Tl4PbTe3 (I4/mcm): theory against experiment

Density. Calculations give 8.75 g/cm³ with r2SCANh, 8.747 g/cm³ with r²SCAN, 9.04 g/cm³ with r2SCAN+rVV10 and 8.58 g/cm³ with PBE. Measurements give 9.161 g/cm³ (tetragonal, calculated from measured lattice parameters, X-ray) and 9.07 g/cm³ (tetragonal, experimental density).

Lattice constant c. Calculations give 13.35 Å with r2SCANh, 13.32 Å with r²SCAN, 13.22 Å with r2SCAN+D4, 13.45 Å with rVV10, 13.38 Å with PBE0, 13.48 Å with PBE, 13.93 Å with LAK, 13.69 Å with BEEF-vdW, 13.04 Å with PBEsol, 12.89 Å with HSE06+D3, 13.35 Å with HSE06, 14.19 Å with BLYP, 13.13 Å with PBE+D3 and 12.85 Å with LDA. Measurements give 13.06 Å (tetragonal) and 13.056 Å (tetragonal, X-ray diffraction).

Debye temperature. Calculations give 146 K with r2SCAN+rVV10. Measurements give 120 K (polycrystal).